Calculated properties

Experiment gives NbTe2 (C2/m) a volume of 26.20 Å³/atom (diffraction). According to r2SCAN+D4, niobium telluride (NbTe2) (No. 167) has a mean atomic volume of 28.9 Å^3/atom. At the r2SCAN+rVV10 level, double perovskite Cs2NaInCl6 shows a mean atomic volume of 28.6 Å^3/atom. According to DFT-r2SCAN, yttrium hafnium niobium oxide (YHfNbO6) (No. 13) has a mean atomic volume of 11.9 Å^3/atom. At the DFT-PBEsol level, Ca2 Ge1 O5 Zn1 (No. 62) shows a mean atomic volume of 12.8 Å^3/atom. According to r2SCAN+U, Cs4 Mo3 O32 S8 V1 (No. 147) has a mean atomic volume of 15.8 Å^3/atom. According to DFT-r2SCAN, Ag1 O8 Sc1 Se2 (No. 12) has a mean atomic volume of 14.7 Å^3/atom. According to DFT-r2SCAN, Al13 N9 O7 Ti1 (No. 6) has a mean atomic volume of 10.3 Å^3/atom. According to r2SCAN+rVV10, cesium zirconium nitride (CsZr3N4) (No. 194) has a mean atomic volume of 14.6 Å^3/atom.